First-principles data

When Ni2MnS6 (C2/m) is calculated with HSE06 hybrid DFT, the computed smallest direct gap is 0.58 eV.

We ran HSE06 hybrid DFT on RbLiCoBr4 (No. 11) and found that its computed smallest direct gap is 3.91 eV.

We ran GW (G₀W₀@r²SCAN) on γ-TeO2 (P212121) and found that its computed smallest direct gap is 5.00 eV, its Z_VBM is 0.77, its quasiparticle weight at the conduction band minimum is 0.81, its computed electronic band gap Eg with SOC included is 4.68 eV and its computed Eg^dir (with SOC) is 4.87 eV. Measurements on TeO2 (P41212) find an optical gap of 3.69 eV (from a Tauc plot for an indirect gap, at room temperature, by diffuse reflectance, on a powder). Measurements on TeO2 (alpha-TeO2 (paratellurite), P41212) find a smallest direct gap of 3.79 eV (powder, diffuse reflectance spectroscopy).

We ran HSE06 hybrid DFT on CoTcO4Br (No. 2) and found that its computed smallest direct gap is 2.19 eV.

We ran HSE06 hybrid DFT on SrAlGeH (No. 156) and found that its computed smallest direct gap is 1.78 eV and its computed electronic band gap Eg with SOC included is 1.17 eV.

When C2H2O4·2H2O (P21/c) is calculated with HSE06 hybrid DFT, the computed smallest direct gap is 5.51 eV and the computed electronic band gap Eg with SOC included is 5.44 eV.

We ran GW (G₀W₀@r²SCAN) on SnGe3S4 (Pm) and found that its computed smallest direct gap is 1.94 eV, its Z_VBM is 0.77, its quasiparticle weight at the conduction band minimum is 0.79, its computed electronic band gap Eg with SOC included is 1.64 eV and its computed Eg^dir (with SOC) is 1.93 eV. As measured, Ge0.75Sn0.25S (Pnma) has a smallest direct gap of 1.43 eV (nanostructure, diffuse reflectance) and a band gap of 1.4 eV (nanostructure, diffuse reflectance).

When Nd2MgSnO6 (No. 14) is calculated with HSE06 hybrid DFT (remark: 4f levels left out), the computed smallest direct gap is 5.95 eV, the computed electronic band gap Eg with SOC included is 5.85 eV and the computed Eg^dir (with SOC) is 5.93 eV.

When Ba3Si2As4 (No. 15) is calculated with HSE06 hybrid DFT, the computed smallest direct gap is 1.40 eV and the computed electronic band gap Eg with SOC included is 1.31 eV.

When NaNi(CO3)(SO4) (No. 4) is calculated with HSE06 hybrid DFT, the computed smallest direct gap is 2.25 eV.

When SrGe(PO4)2 (No. 12) is calculated with HSE06 hybrid DFT, the computed smallest direct gap is 6.64 eV and the computed electronic band gap Eg with SOC included is 6.47 eV.

When CsTl2WBr8 (P2/m) is calculated with HSE06 hybrid DFT, the computed smallest direct gap is 0.23 eV.

When Rb4U3O8(AsO4)2 (No. 11) is calculated with HSE06 hybrid DFT, the computed smallest direct gap is 4.00 eV, the computed electronic band gap Eg with SOC included is 3.57 eV and the computed Eg^dir (with SOC) is 3.60 eV.

When Pa2O2Se2S (No. 166) is calculated with r²SCAN+rVV10, the computed smallest direct gap is 0.72 eV and the computed electronic band gap Eg with SOC included is 0.53 eV.

We ran HSE06 hybrid DFT on MgInMoF6 (No. 163) and found that its computed smallest direct gap is 4.13 eV.

We ran HSE06 hybrid DFT on C7H7ClN2S (P-1) and found that its computed smallest direct gap is 4.42 eV and its computed electronic band gap Eg with SOC included is 4.40 eV.

We ran HSE06 hybrid DFT on Rb4RhO5 (No. 79) and found that its computed smallest direct gap is 2.12 eV.

We ran r2SCAN meta-GGA on Mg6ZrS8 (No. 225) and found that its computed smallest direct gap is 2.45 eV.

When CaFe2NpO6 (No. 1) is calculated with r²SCAN+U, the computed smallest direct gap is 1.18 eV and the computed electronic band gap Eg with SOC included is 0.98 eV.

When C2H2Cl2N2PbS2 (No. 19) is calculated with HSE06 hybrid DFT, the computed smallest direct gap is 3.81 eV, the computed electronic band gap Eg with SOC included is 3.46 eV and the computed Eg^dir (with SOC) is 3.52 eV.

When AgCuZrSe3 (No. 63) is calculated with HSE06 hybrid DFT, the computed smallest direct gap is 0.90 eV and the computed electronic band gap Eg with SOC included is 0.83 eV.

When GdAg2O4 (C2/c) is calculated with HSE06 hybrid DFT, the computed smallest direct gap is 1.73 eV.

When Ga4SnTe7 (No. 7) is calculated with r²SCAN+rVV10, the computed smallest direct gap is 1.40 eV and the computed electronic band gap Eg with SOC included is 1.14 eV.

We ran HSE06 hybrid DFT on C4H3N5O3 (No. 14) and found that its computed smallest direct gap is 2.52 eV and its computed electronic band gap Eg with SOC included is 2.40 eV.